SevenNet-l3i5 (machine-learned potential) predicts that InN2Y (R-3m) has a bulk modulus B0 of 169 GPa. SevenNet-l3i5 (machine-learned potential) predicts that LaTaO2S2 (R-3m) has a bulk modulus B0 of 129 GPa. DFT-PBEsol predicts that BaIn2P2 (P63/mmc) has a bulk modulus B0 of 54 GPa. PET-MAD-S 1.6+D3(BJ) (machine-learned potential) predicts that In4SSeTe2 (P3m1) has a bulk modulus B0 of 28 GPa. PET-MAD-S 1.6 (machine-learned potential) gives GeN4Sn2 (I-42d) a bulk modulus B0 of 111 GPa. DFT-PBEsol gives Ru4SnSi3 (R3) a bulk modulus B0 of 208 GPa. PET-OMat-S (machine-learned potential) predicts that NaLiCl2 (P4/mmm) has a bulk modulus B0 of 27 GPa. DFT (LDA) gives Al (Fm-3m) (started as fcc) a bulk modulus B0 of 85 GPa. In experiments on it, the bulk modulus is 76.9 GPa (face-centred cubic, literature experiment).